orthorhombic Y₂Cu₂O₅ [No. 33] by r2SCAN -> volume per atom 13.1 A^3/atom [experimental value: volume = 13.07 Å³/atom (diffraction)]